Relaxed structures from a DFT study of Li on Ge's site in GeSe2 (I-42d)

They can include metastable forms and reference structures, such as a clean host or a free molecule. Learned potentials proposed many of the starting structures, and made any amorphous part.

A periodic cell (Ge15LiSe32, charge -3), relaxed in r2SCAN+rVV10:
48
Lattice="-11.5864 0 0 0 -11.5864 0 -5.7932 -5.7932 9.6418" pbc="T T T"
Li -11.567 -11.578 0.016
Ge -11.592 -5.811 0.013
Se -10.027 -9.963 1.115
Se -1.573 -1.559 1.115
Se -4.372 -10.161 1.247
Se -7.24 -7.276 1.169
Se -4.347 -4.323 1.166
Se -7.215 -1.444 1.209
Se -1.385 -7.217 1.295
Se -10.23 -4.364 1.264
Ge -11.787 -2.853 2.329
Ge -11.41 -8.713 2.36
Ge -5.812 -8.703 2.429
Ge -5.782 -2.894 2.414
Se -10.179 -13.039 3.46
Se -12.991 -10.133 3.506
Se -4.332 -7.259 3.585
Se -7.255 -4.33 3.582
Se -4.366 -13.099 3.708
Se -7.244 -10.097 3.701
Se -13.003 -4.367 3.74
Se -10.178 -7.204 3.764
Ge -14.402 -8.706 4.741
Ge -8.778 -2.875 4.724
Ge -8.671 -8.61 4.895
Ge -14.503 -2.979 4.901
Se -7.309 -13.02 5.92
Se -4.297 -10.137 5.937
Se -13.011 -7.196 5.883
Se -10.161 -4.37 5.897
Se -13.058 -13.039 6.046
Se -10.114 -10.129 6.056
Se -7.249 -7.212 6.15
Se -4.327 -4.387 6.165
Ge -14.503 -11.573 7.216
Ge -8.69 -11.616 7.224
Ge -14.501 -5.967 7.308
Ge -8.639 -5.594 7.29
Se -13 -15.99 8.364
Se -15.936 -13.029 8.412
Se -7.23 -10.176 8.402
Se -10.139 -7.163 8.351
Se -7.333 -15.81 8.49
Se -10.108 -13.054 8.48
Se -13.062 -10.145 8.462
Se -15.774 -7.349 8.532
Ge -11.588 -11.594 9.635
Ge -11.575 -5.795 9.612

A periodic cell (Ge15LiSe32, charge -1), relaxed in r2SCAN+rVV10 with forces of up to 0.20 eV/Å left:
48
Lattice="-11.5864 0 0 0 -11.5864 0 -5.7932 -5.7932 9.6418" pbc="T T T"
Se -4.355 -10.143 1.112
Se -7.239 -7.247 1.099
Se -1.469 -7.246 1.129
Se -4.352 -4.323 1.087
Se -7.248 -1.427 1.1
Se -10.003 -9.71 1.214
Se -10.163 -4.443 1.187
Se -1.471 -1.711 1.35
Li -11.036 -11.852 1.492
Ge -5.784 -8.66 2.321
Ge -5.815 -2.91 2.298
Ge -11.511 -8.534 2.421
Ge -11.716 -3.141 2.456
Se -4.376 -13.091 3.534
Se -4.363 -7.202 3.544
Se -7.214 -4.387 3.523
Se -7.213 -10.063 3.571
Se -13.041 -9.999 3.572
Se -10.202 -13.266 3.674
Se -10.302 -7.085 3.894
Se -12.969 -4.559 3.894
Ge -8.728 -8.626 4.745
Ge -2.909 -2.958 4.729
Ge -2.976 -8.667 4.8
Ge -8.554 -2.933 4.821
Se -13.108 -13.034 5.934
Se -10.101 -10.161 5.935
Se -7.157 -7.334 5.932
Se -4.473 -4.265 5.908
Se -7.148 -13.008 5.974
Se -4.416 -10.146 5.955
Se -13.296 -7.287 6.264
Se -9.846 -4.316 6.255
Ge -14.535 -11.583 7.145
Ge -8.658 -11.595 7.143
Ge -8.384 -5.861 7.315
Ge -14.759 -5.695 7.262
Se -13.094 -15.94 8.343
Se -10.138 -13.03 8.339
Se -13.03 -10.166 8.332
Se -15.921 -13.037 8.372
Se -7.237 -10.155 8.359
Se -10.049 -7.204 8.412
Se -16.564 -6.697 8.548
Se -6.565 -16.476 8.619
Ge -11.591 -5.778 9.525
Ge -11.582 -11.59 9.552
Ge -5.812 -11.615 9.579

A periodic cell (Ge15LiSe32, charge +1), relaxed in r2SCAN+rVV10 with forces of up to 0.11 eV/Å left:
48
Lattice="-11.5864 0 0 0 -11.5864 0 -5.7932 -5.7932 9.6418" pbc="T T T"
Se -7.34 -7.149 0.974
Se -4.41 -4.323 1.047
Se -7.297 -1.472 1.002
Se -1.284 -7.507 1.065
Se -4.498 -10.182 1.187
Se -10.129 -4.457 1.251
Se -1.194 -1.446 1.411
Li -10.306 -12.237 1.466
Se -9.599 -9.743 1.631
Ge -5.926 -8.593 2.171
Ge -5.855 -2.91 2.27
Ge -11.706 -3.118 2.468
Ge -11.477 -8.499 2.674
Se -7.865 -9.963 3.258
Se -4.361 -13.067 3.4
Se -4.518 -7.274 3.541
Se -7.23 -4.372 3.527
Se -12.996 -10.07 3.62
Se -13.056 -4.579 3.744
Se -10.243 -13.287 3.815
Se -10.356 -6.932 4.026
Ge -2.94 -2.948 4.616
Ge -3.013 -8.701 4.751
Ge -8.515 -14.5 4.864
Ge -8.947 -8.506 5.034
Se -4.485 -4.248 5.823
Se -13.129 -13.057 5.854
Se -7.123 -12.903 5.938
Se -4.463 -10.172 5.893
Se -7.13 -7.423 6.012
Se -10.187 -10.184 6.097
Se -13.338 -7.292 6.184
Se -9.764 -4.322 6.332
Ge -14.569 -11.635 7.068
Ge -8.621 -11.598 7.231
Ge -14.742 -5.647 7.154
Ge -8.339 -5.88 7.386
Se -13.115 -10.15 8.234
Se -13.075 -15.915 8.255
Se -15.957 -13.056 8.341
Se -10.161 -13.039 8.327
Se -7.243 -10.155 8.509
Se -9.973 -7.212 8.511
Se -16.49 -6.618 8.528
Se -6.499 -16.445 8.552
Ge -11.622 -11.534 9.444
Ge -11.641 -5.795 9.461
Ge -17.335 -11.624 9.62

A periodic cell (Ge15LiSe32, charge +1, net moment 2 μB), relaxed in r2SCAN+rVV10:
48
Lattice="-11.5864 0 0 0 -11.5864 0 -5.7932 -5.7932 9.6418" pbc="T T T"
Se -7.264 -7.175 0.993
Se -4.322 -4.365 0.976
Se -4.41 -10.127 1.136
Se -1.429 -7.287 1.135
Se -7.207 -1.444 1.098
Se -10.181 -4.336 1.177
Se -9.886 -9.636 1.386
Li -10.605 -12.025 1.545
Se -1.513 -1.698 1.465
Ge -5.878 -8.62 2.239
Ge -5.716 -2.923 2.209
Ge -11.548 -8.486 2.564
Ge -11.72 -3.21 2.58
Se -4.014 -13.163 3.302
Se -7.566 -9.969 3.34
Se -4.444 -7.237 3.522
Se -7.145 -4.324 3.481
Se -13.035 -10.04 3.612
Se -10.299 -13.275 3.808
Se -12.974 -4.677 3.932
Se -10.379 -6.989 3.988
Ge -3.042 -8.705 4.761
Ge -8.823 -8.536 4.844
Ge -14.427 -3.045 4.82
Ge -8.495 -2.898 4.805
Se -13.076 -13.038 5.945
Se -7.096 -12.923 5.875
Se -4.469 -10.209 5.884
Se -10.129 -10.163 5.962
Se -7.137 -7.393 5.999
Se -4.52 -4.205 5.987
Se -13.387 -7.286 6.22
Se -9.775 -4.323 6.225
Ge -14.566 -11.606 7.11
Ge -8.614 -11.568 7.126
Ge -8.38 -5.872 7.325
Ge -14.804 -5.717 7.28
Se -10.096 -13.036 8.261
Se -13.085 -10.151 8.268
Se -13.171 -15.949 8.379
Se -15.961 -13.031 8.38
Se -7.227 -10.137 8.4
Se -10.052 -7.193 8.412
Se -16.616 -6.714 8.611
Se -6.587 -16.512 8.673
Ge -11.58 -11.582 9.423
Ge -11.604 -5.76 9.505
Ge -5.802 -11.597 9.602

A periodic cell (Ge15LiSe32, charge +3), relaxed in r2SCAN+rVV10 with forces of up to 0.16 eV/Å left:
48
Lattice="-11.5864 0 0 0 -11.5864 0 -5.7932 -5.7932 9.6418" pbc="T T T"
Se -7.309 -7.125 0.923
Se -4.298 -4.432 0.969
Se -7.112 -1.484 1.02
Se -4.434 -10.134 1.133
Se -1.362 -7.394 1.102
Se -10.359 -4.195 1.209
Li -9.668 -12.308 1.417
Se -9.638 -9.662 1.547
Se -2.017 -1.784 1.636
Ge -5.913 -8.575 2.118
Ge -5.692 -2.997 2.173
Ge -11.502 -8.446 2.635
Ge -11.878 -3.158 2.691
Se -3.769 -13.245 3.226
Se -7.899 -9.893 3.164
Se -4.498 -7.282 3.496
Se -7.144 -4.3 3.495
Se -12.982 -10.037 3.599
Se -10.358 -13.195 3.749
Se -10.349 -6.878 3.961
Se -12.964 -4.722 4.061
Ge -3.064 -8.746 4.719
Ge -8.531 -14.428 4.765
Ge -8.939 -8.445 4.961
Ge -14.366 -3.126 5.032
Se -7.152 -12.779 5.727
Se -4.484 -10.29 5.797
Se -7.118 -7.369 5.946
Se -10.212 -10.098 6.024
Se -13.055 -13.051 6.051
Se -4.566 -4.209 6.081
Se -13.424 -7.329 6.191
Se -9.715 -4.262 6.264
Ge -14.591 -11.596 7.134
Ge -8.638 -11.508 7.114
Ge -8.329 -5.856 7.328
Ge -14.829 -5.782 7.293
Se -10.089 -13.007 8.238
Se -13.134 -10.107 8.272
Se -10.048 -7.184 8.33
Se -13.196 -15.971 8.353
Se -16.005 -13.006 8.397
Se -7.241 -10.089 8.39
Se -16.586 -6.793 8.655
Se -6.589 -16.608 8.802
Ge -11.599 -11.551 9.371
Ge -11.57 -5.742 9.418
Ge -5.845 -11.563 9.59

A periodic cell (Ge15LiSe32, charge -2, net moment 1 μB), relaxed in r2SCAN+rVV10 with forces of up to 0.12 eV/Å left:
48
Lattice="-11.5864 0 0 0 -11.5864 0 -5.7932 -5.7932 9.6418" pbc="T T T"
Li -10.78 -11.99 1.15
Se -10.012 -9.702 1.111
Se -7.259 -7.236 1.117
Se -4.362 -4.321 1.121
Se -4.385 -10.151 1.156
Se -1.463 -7.199 1.201
Se -10.18 -4.433 1.247
Se -7.233 -1.455 1.163
Se -1.393 -1.584 1.273
Ge -5.819 -8.671 2.345
Ge -11.497 -8.592 2.388
Ge -11.755 -3.059 2.435
Ge -5.803 -2.915 2.372
Se -13.046 -10.045 3.521
Se -4.362 -7.233 3.544
Se -10.207 -13.204 3.629
Se -4.342 -13.074 3.558
Se -7.26 -10.072 3.584
Se -7.23 -4.369 3.583
Se -13.003 -4.506 3.842
Se -10.287 -7.127 3.851
Ge -2.915 -8.675 4.773
Ge -8.729 -8.618 4.788
Ge -2.918 -2.958 4.789
Ge -8.641 -2.921 4.837
Se -13.106 -13 5.949
Se -4.389 -10.11 5.948
Se -7.182 -13.053 6.006
Se -10.095 -10.189 5.953
Se -7.247 -7.304 6.037
Se -4.39 -4.288 6.047
Se -13.145 -7.252 6.08
Se -10.006 -4.341 6.138
Ge -8.65 -11.603 7.177
Ge -14.529 -11.542 7.155
Ge -14.654 -5.848 7.288
Ge -8.507 -5.749 7.357
Se -13.074 -15.974 8.37
Se -15.933 -12.998 8.363
Se -10.145 -13.016 8.375
Se -13.04 -10.131 8.371
Se -7.238 -10.146 8.39
Se -10.119 -7.22 8.396
Se -16.274 -7 8.446
Se -6.865 -16.298 8.591
Ge -11.597 -11.577 9.578
Ge -5.809 -11.602 9.618
Ge -11.6 -5.801 9.559

A periodic cell (Ge15LiSe32, net moment 1 μB), relaxed in r2SCAN+rVV10 with forces of up to 0.11 eV/Å left:
48
Lattice="-11.5864 0 0 0 -11.5864 0 -5.7932 -5.7932 9.6418" pbc="T T T"
Se -4.419 -10.152 1.118
Se -1.397 -7.361 1.099
Se -7.299 -7.209 1.052
Se -4.4 -4.331 1.101
Se -7.277 -1.452 1.052
Se -10.143 -4.426 1.226
Li -10.446 -12.156 1.445
Se -9.837 -9.744 1.382
Se -1.267 -1.489 1.413
Ge -5.868 -8.651 2.256
Ge -5.844 -2.901 2.307
Ge -11.51 -8.563 2.516
Ge -11.7 -3.101 2.478
Se -4.361 -13.053 3.45
Se -7.501 -10.03 3.393
Se -4.422 -7.262 3.523
Se -7.233 -4.37 3.544
Se -13.031 -10.062 3.595
Se -10.228 -13.254 3.787
Se -13.016 -4.534 3.819
Se -10.332 -7.054 3.915
Ge -2.92 -2.913 4.675
Ge -2.982 -8.689 4.774
Ge -8.807 -8.591 4.842
Ge -8.558 -2.933 4.873
Se -13.11 -13.024 5.912
Se -4.445 -10.139 5.935
Se -4.478 -4.218 5.856
Se -7.152 -13.022 6.05
Se -10.13 -10.189 5.98
Se -7.144 -7.375 5.957
Se -13.321 -7.275 6.22
Se -9.845 -4.349 6.288
Ge -14.552 -11.589 7.113
Ge -8.647 -11.587 7.208
Ge -14.766 -5.658 7.18
Ge -8.39 -5.896 7.328
Se -13.106 -15.943 8.306
Se -13.077 -10.143 8.301
Se -15.942 -13.022 8.375
Se -10.155 -13.025 8.356
Se -6.562 -16.461 8.527
Se -7.255 -10.134 8.455
Se -10.021 -7.233 8.46
Se -16.551 -6.643 8.497
Ge -11.621 -11.563 9.519
Ge -11.618 -5.792 9.491
Ge -5.788 -11.596 9.619

A periodic cell (Ge15LiSe32, charge +2, net moment 1 μB), relaxed in r2SCAN+rVV10 with forces of up to 0.17 eV/Å left:
48
Lattice="-11.5864 0 0 0 -11.5864 0 -5.7932 -5.7932 9.6418" pbc="T T T"
Se -4.31 -4.425 0.948
Se -7.271 -7.18 0.969
Se -4.37 -10.109 1.09
Se -1.474 -7.266 1.145
Se -7.104 -1.453 1.058
Se -10.396 -4.172 1.201
Se -9.92 -9.687 1.345
Li -9.672 -12.21 1.475
Se -2.028 -1.766 1.665
Ge -5.854 -8.605 2.197
Ge -5.709 -3.011 2.168
Ge -11.557 -8.498 2.519
Ge -11.881 -3.143 2.712
Se -3.793 -13.266 3.247
Se -7.533 -9.958 3.3
Se -4.423 -7.23 3.488
Se -7.164 -4.322 3.479
Se -13.037 -10.02 3.605
Se -10.353 -13.187 3.769
Se -10.333 -6.969 3.866
Se -12.94 -4.704 4.108
Ge -3.064 -8.716 4.746
Ge -8.801 -8.508 4.773
Ge -8.543 -2.871 4.776
Ge -14.373 -3.123 5.065
Se -7.138 -12.866 5.785
Se -4.511 -10.233 5.835
Se -10.139 -10.086 5.919
Se -7.115 -7.333 5.907
Se -13.092 -13.018 6.065
Se -4.565 -4.228 6.105
Se -13.402 -7.313 6.22
Se -9.74 -4.298 6.246
Ge -8.647 -11.511 7.075
Ge -14.621 -11.546 7.151
Ge -8.35 -5.891 7.31
Ge -14.816 -5.785 7.335
Se -10.103 -13.001 8.21
Se -13.108 -10.103 8.278
Se -10.087 -7.204 8.312
Se -13.205 -15.959 8.406
Se -15.991 -12.968 8.437
Se -7.258 -10.083 8.352
Se -16.59 -6.816 8.664
Se -6.623 -16.652 8.819
Ge -11.616 -11.583 9.384
Ge -11.547 -5.726 9.44
Ge -5.893 -11.553 9.596

A periodic cell (Ge15LiSe32, charge +3), relaxed in r2SCAN+rVV10 with forces of up to 0.17 eV/Å left:
48
Lattice="-11.5864 0 0 0 -11.5864 0 -5.7932 -5.7932 9.6418" pbc="T T T"
Ge -5.802 -11.56 0.08
Ge -11.577 -5.778 0.183
Ge -5.785 -5.76 0.222
Se -10.702 -10.839 0.952
Se -0.907 -0.833 1.007
Se -4.311 -10.189 1.283
Se -1.388 -7.361 1.264
Se -7.218 -7.303 1.341
Se -10.173 -4.255 1.317
Se -4.357 -4.222 1.343
Se -7.286 -1.355 1.29
Ge -11.627 -9.023 2.319
Ge -11.532 -2.597 2.367
Ge -5.695 -8.701 2.509
Ge -5.869 -2.803 2.51
Se -10.001 -7.676 3.382
Se -13.17 -3.927 3.427
Se -13.178 -10.263 3.641
Se -4.271 -7.121 3.566
Se -7.239 -4.405 3.601
Se -9.992 -12.908 3.668
Se -4.61 -12.896 3.893
Se -6.907 -10.186 3.933
Ge -14.241 -8.434 4.658
Ge -8.873 -3.108 4.677
Ge -2.978 -14.257 4.901
Ge -8.602 -8.87 4.901
Se -12.605 -7.061 5.606
Se -10.529 -4.439 5.632
Se -7.429 -7.06 5.979
Se -4.169 -4.483 5.969
Se -13.126 -12.828 6.134
Se -10.03 -10.343 6.108
Se -7.389 -13.744 6.514
Se -4.141 -9.36 6.489
Ge -14.119 -5.899 6.97
Ge -9.043 -5.633 7.003
Ge -8.718 -11.724 7.503
Ge -14.421 -11.384 7.499
Se -7.763 -15.446 8.146
Se -15.387 -7.654 8.13
Li -5.76 -5.707 8.083
Se -13.135 -16.003 8.505
Se -15.906 -12.902 8.513
Se -7.219 -10.21 8.513
Se -10.033 -7.12 8.526
Se -12.887 -10.03 8.64
Se -10.215 -13.078 8.687

A periodic cell (Ge15LiSe32, charge +2, net moment 1 μB), relaxed in r2SCAN+rVV10 with forces of up to 0.15 eV/Å left:
48
Lattice="-11.5864 0 0 0 -11.5864 0 -5.7932 -5.7932 9.6418" pbc="T T T"
Se -7.296 -7.206 0.997
Se -4.32 -4.46 0.977
Se -4.367 -10.088 1.068
Se -10.247 -4.207 1.136
Se -1.429 -7.21 1.154
Se -7.114 -1.397 1.17
Se -9.946 -9.768 1.394
Se -1.91 -2.055 1.534
Li -11.61 -11.678 1.566
Ge -5.875 -8.643 2.201
Ge -5.652 -2.944 2.162
Ge -11.484 -8.405 2.515
Ge -11.705 -3.265 2.714
Se -3.612 -13.249 3.173
Se -7.554 -10.003 3.312
Se -4.446 -7.265 3.499
Se -7.048 -4.257 3.54
Se -12.929 -9.946 3.642
Se -10.285 -13.211 3.707
Se -10.235 -6.925 3.865
Se -12.855 -4.772 4.11
Ge -3.094 -8.755 4.743
Ge -8.507 -14.432 4.798
Ge -8.77 -8.516 4.788
Ge -14.244 -3.127 5.018
Se -4.47 -10.395 5.737
Se -7.129 -12.855 5.852
Se -10.13 -10.07 5.949
Se -7.099 -7.332 5.93
Se -4.462 -4.211 6.038
Se -12.972 -13.038 6.067
Se -9.753 -4.282 6.233
Se -13.444 -7.39 6.257
Ge -14.565 -11.625 7.131
Ge -8.627 -11.47 7.118
Ge -8.383 -5.885 7.289
Ge -14.784 -5.767 7.343
Se -10.058 -12.969 8.272
Se -13.129 -10.134 8.305
Se -7.158 -10.061 8.336
Se -13.133 -15.981 8.384
Se -15.983 -13.036 8.389
Se -10.05 -7.233 8.351
Se -16.602 -6.742 8.639
Se -6.607 -16.543 8.694
Ge -11.639 -11.604 9.425
Ge -11.537 -5.773 9.477
Ge -5.808 -11.561 9.57

A periodic cell (Ge15LiSe32, charge +2, net moment 1 μB), relaxed in r2SCAN+rVV10 with forces of up to 0.16 eV/Å left:
48
Lattice="-11.5864 0 0 0 -11.5864 0 -5.7932 -5.7932 9.6418" pbc="T T T"
Ge -5.754 -11.567 0.056
Ge -11.561 -5.844 0.165
Ge -5.802 -5.753 0.23
Se -10.729 -10.804 0.971
Se -0.918 -0.824 1.013
Se -7.207 -1.429 1.226
Se -4.283 -10.217 1.311
Se -1.428 -7.346 1.293
Se -10.164 -4.27 1.256
Se -7.186 -7.33 1.366
Se -4.312 -4.285 1.355
Ge -11.521 -2.613 2.313
Ge -11.677 -9.015 2.354
Ge -5.694 -8.758 2.54
Ge -5.786 -2.81 2.505
Se -10.061 -7.647 3.4
Se -13.137 -3.961 3.384
Se -9.97 -12.944 3.624
Se -7.182 -4.411 3.582
Se -13.133 -10.309 3.696
Se -4.272 -7.263 3.698
Se -7.065 -10.264 3.797
Se -4.541 -12.901 3.879
Ge -8.859 -3.151 4.626
Ge -14.504 -14.287 4.885
Ge -8.639 -8.879 4.856
Ge -14.305 -8.629 4.857
Se -10.498 -4.528 5.553
Se -12.688 -7.166 5.749
Se -4.108 -4.479 5.945
Se -7.391 -7.14 5.958
Se -10.058 -10.338 6.108
Se -13.03 -12.962 6.168
Se -4.198 -9.851 6.333
Se -7.42 -13.743 6.482
Ge -9 -5.685 6.949
Ge -14.159 -5.917 7.102
Ge -14.416 -11.516 7.442
Ge -8.739 -11.722 7.489
Se -7.793 -15.457 8.107
Li -5.652 -5.426 8.063
Se -15.568 -7.398 8.228
Se -12.985 -15.954 8.459
Se -7.172 -10.26 8.463
Se -9.966 -7.132 8.521
Se -15.867 -13.014 8.577
Se -12.962 -10.095 8.628
Se -10.221 -13.072 8.69

A periodic cell (Ge15LiSe32, charge +1), relaxed in r2SCAN+rVV10 with forces of up to 0.14 eV/Å left:
48
Lattice="-11.5864 0 0 0 -11.5864 0 -5.7932 -5.7932 9.6418" pbc="T T T"
Se -4.27 -10.129 0.931
Se -7.182 -7.292 1.008
Se -4.273 -4.486 0.991
Se -10.282 -4.152 1.115
Se -1.464 -7.163 1.248
Se -7.096 -1.435 1.153
Se -10.451 -10.248 1.383
Li -1.338 -11.026 1.491
Se -1.972 -1.949 1.605
Ge -5.725 -8.708 2.21
Ge -5.673 -3.009 2.152
Ge -11.466 -8.522 2.435
Ge -11.673 -3.13 2.709
Se -3.694 -13.265 3.235
Se -7.223 -10.141 3.332
Se -4.353 -7.267 3.493
Se -7.076 -4.303 3.528
Se -10.171 -13.125 3.644
Se -10.059 -7.059 3.642
Se -12.909 -9.901 3.829
Se -12.807 -4.695 4.07
Ge -8.614 -8.67 4.588
Ge -8.556 -2.888 4.79
Ge -3.099 -8.729 4.855
Ge -14.239 -3.131 5.046
Se -10.019 -10.135 5.828
Se -7.075 -7.38 5.809
Se -7.082 -13.003 5.9
Se -4.489 -10.369 5.865
Se -4.479 -4.213 6.013
Se -12.987 -13.039 6.096
Se -9.829 -4.34 6.163
Se -13.454 -7.337 6.334
Ge -8.573 -11.527 7.065
Ge -8.431 -5.986 7.136
Ge -14.552 -11.612 7.203
Ge -14.849 -5.749 7.387
Se -10.028 -13.003 8.223
Se -10.129 -7.31 8.219
Se -13.044 -10.151 8.319
Se -7.173 -10.112 8.341
Se -13.193 -16 8.48
Se -15.914 -13.034 8.521
Se -6.703 -16.613 8.553
Se -16.668 -6.789 8.556
Ge -11.57 -11.648 9.424
Ge -11.527 -5.829 9.428
Ge -5.832 -11.577 9.631

A periodic cell (Ge15LiSe32, charge +1), relaxed in r2SCAN+rVV10:
48
Lattice="-11.5864 0 0 0 -11.5864 0 -5.7932 -5.7932 9.6418" pbc="T T T"
Ge -5.798 -0.032 0.008
Ge -11.595 -5.744 0.134
Ge -5.714 -5.822 0.195
Se -10.643 -10.905 1.034
Se -0.857 -0.863 1.03
Se -4.362 -10.114 1.133
Se -1.4 -7.414 1.113
Se -7.243 -7.26 1.31
Se -10.139 -4.307 1.339
Se -7.233 -1.43 1.268
Se -4.334 -4.295 1.374
Ge -11.645 -9.048 2.23
Ge -5.788 -8.758 2.449
Ge -11.462 -2.612 2.423
Ge -5.817 -2.831 2.535
Se -10.08 -7.648 3.31
Se -13.04 -4.031 3.466
Se -13.225 -10.258 3.562
Se -4.366 -7.184 3.562
Se -9.958 -12.896 3.692
Se -4.378 -12.91 3.706
Se -7.035 -10.284 3.776
Se -7.207 -4.277 3.773
Ge -14.262 -8.441 4.598
Ge -8.655 -8.876 4.783
Ge -8.742 -14.462 4.94
Ge -14.497 -14.364 4.85
Se -12.662 -7.021 5.558
Se -7.468 -7.095 5.79
Se -10.333 -4.315 5.899
Se -4.242 -4.418 5.979
Se -13.075 -12.901 6.098
Se -10.144 -10.112 6.139
Se -7.297 -13.043 6.181
Se -4.088 -9.476 6.418
Ge -14.217 -5.896 6.925
Ge -8.861 -5.658 7.18
Ge -8.708 -11.551 7.354
Ge -14.371 -11.474 7.461
Se -15.381 -7.755 8.06
Li -6.249 -6.937 8.106
Se -7.198 -16.152 8.248
Se -15.969 -12.894 8.425
Se -10.207 -7.235 8.384
Se -13.244 -16.08 8.538
Se -10.061 -13.021 8.611
Se -12.862 -10.102 8.626
Se -7.253 -10.089 8.582

A periodic cell (Ge15LiSe32, charge +1, net moment 2 μB), relaxed in r2SCAN+rVV10 with forces of up to 0.19 eV/Å left:
48
Lattice="-11.5864 0 0 0 -11.5864 0 -5.7932 -5.7932 9.6418" pbc="T T T"
Se -4.324 -10.155 1.011
Se -7.204 -7.281 1.015
Se -4.296 -4.454 1.033
Se -10.168 -4.301 1.136
Se -7.14 -1.474 1.106
Se -1.435 -7.235 1.182
Se -10.36 -10.169 1.378
Se -1.721 -1.989 1.369
Li -1.312 -11.12 1.531
Ge -5.795 -8.719 2.233
Ge -5.703 -2.988 2.229
Ge -11.514 -8.475 2.519
Ge -11.629 -3.098 2.565
Se -7.374 -10.135 3.336
Se -4.032 -13.219 3.357
Se -4.384 -7.291 3.494
Se -7.15 -4.356 3.496
Se -10.14 -13.144 3.623
Se -10.08 -7.043 3.705
Se -12.911 -9.929 3.838
Se -12.786 -4.601 4.002
Ge -8.657 -8.647 4.704
Ge -14.343 -3.054 4.846
Ge -8.543 -2.897 4.763
Ge -3.094 -8.715 4.865
Se -7.093 -13.025 5.918
Se -4.488 -10.287 5.931
Se -10.031 -10.153 5.906
Se -7.083 -7.368 5.905
Se -4.437 -4.267 5.937
Se -13.034 -13.048 6.002
Se -9.815 -4.353 6.168
Se -13.391 -7.326 6.284
Ge -8.585 -11.594 7.109
Ge -14.539 -11.632 7.163
Ge -8.42 -5.929 7.219
Ge -14.771 -5.72 7.318
Se -10.074 -13.045 8.255
Se -13.057 -10.184 8.323
Se -10.048 -7.287 8.319
Se -13.119 -15.967 8.41
Se -15.931 -13.065 8.435
Se -7.196 -10.159 8.364
Se -6.59 -16.505 8.557
Se -16.57 -6.708 8.604
Ge -11.564 -11.636 9.456
Ge -11.553 -5.842 9.455
Ge -5.781 -11.594 9.603

A periodic cell (Ge15LiSe32, net moment 1 μB), relaxed in r2SCAN+rVV10 with forces of up to 0.15 eV/Å left:
48
Lattice="-11.5864 0 0 0 -11.5864 0 -5.7932 -5.7932 9.6418" pbc="T T T"
Ge -5.758 -11.631 0.098
Ge -11.601 -5.8 0.126
Ge -5.759 -5.834 0.196
Se -0.936 -0.786 0.898
Se -10.675 -10.85 1.026
Se -1.432 -7.375 1.22
Se -4.336 -10.154 1.288
Se -10.191 -4.297 1.286
Se -7.224 -1.446 1.325
Se -7.231 -7.297 1.352
Se -4.336 -4.355 1.388
Ge -11.665 -9.019 2.296
Ge -11.565 -2.593 2.307
Ge -5.799 -8.785 2.536
Ge -5.795 -2.869 2.554
Se -10.067 -7.628 3.344
Se -13.054 -4.053 3.461
Se -10.026 -12.948 3.64
Se -4.371 -12.953 3.746
Se -13.118 -10.293 3.671
Se -4.335 -7.301 3.686
Se -7.149 -10.286 3.791
Se -7.215 -4.311 3.762
Ge -14.323 -8.633 4.818
Ge -14.463 -14.379 4.884
Ge -8.704 -8.864 4.857
Ge -8.808 -2.937 4.885
Se -12.728 -7.106 5.649
Se -10.364 -4.438 5.813
Se -7.45 -7.182 5.962
Se -7.361 -13.103 6.127
Se -10.194 -10.177 6.142
Se -4.156 -4.438 6.051
Se -13.012 -12.99 6.156
Se -4.182 -9.893 6.297
Ge -14.178 -5.92 7.096
Ge -8.902 -5.705 7.211
Ge -8.742 -11.618 7.345
Ge -14.414 -11.558 7.425
Li -5.75 -5.937 8.085
Se -15.415 -7.527 8.258
Se -7.556 -15.922 8.418
Se -13.036 -16.016 8.535
Se -15.947 -13 8.508
Se -7.249 -10.175 8.526
Se -10.179 -7.274 8.485
Se -10.124 -13.055 8.609
Se -12.971 -10.154 8.653

A periodic cell (Ge15LiSe32, net moment 1 μB), relaxed in r2SCAN+rVV10 with forces of up to 0.19 eV/Å left:
48
Lattice="-11.5864 0 0 0 -11.5864 0 -5.7932 -5.7932 9.6418" pbc="T T T"
Se -4.294 -4.375 1.049
Se -4.31 -10.117 1.097
Se -7.209 -7.228 1.071
Se -7.144 -1.417 1.147
Se -10.075 -9.751 1.225
Se -1.452 -7.123 1.216
Se -10.155 -4.299 1.164
Se -1.664 -1.923 1.429
Li -11.434 -11.744 1.468
Ge -5.763 -8.642 2.292
Ge -5.696 -2.92 2.261
Ge -11.489 -8.467 2.446
Ge -11.661 -3.18 2.603
Se -4.022 -13.153 3.388
Se -7.226 -10.044 3.497
Se -4.327 -7.206 3.522
Se -7.126 -4.317 3.532
Se -12.968 -9.943 3.639
Se -10.189 -13.194 3.663
Se -10.219 -7.031 3.86
Se -12.875 -4.625 4.038
Ge -8.681 -8.596 4.721
Ge -8.515 -14.46 4.815
Ge -3.015 -8.688 4.811
Ge -14.37 -3.014 4.886
Se -7.08 -12.962 5.929
Se -4.447 -10.211 5.91
Se -10.052 -10.138 5.908
Se -7.125 -7.333 5.947
Se -13.035 -13.006 6.011
Se -4.446 -4.236 6.007
Se -9.793 -4.298 6.215
Se -13.346 -7.319 6.303
Ge -8.593 -11.538 7.122
Ge -14.525 -11.555 7.162
Ge -8.371 -5.852 7.313
Ge -14.743 -5.714 7.343
Se -10.068 -12.986 8.297
Se -13.031 -10.126 8.347
Se -7.158 -10.11 8.344
Se -13.103 -15.937 8.416
Se -15.892 -13.008 8.426
Se -10.061 -7.214 8.357
Se -16.574 -6.724 8.598
Se -6.562 -16.497 8.712
Ge -11.566 -11.586 9.507
Ge -11.536 -5.767 9.518
Ge -5.779 -11.576 9.607
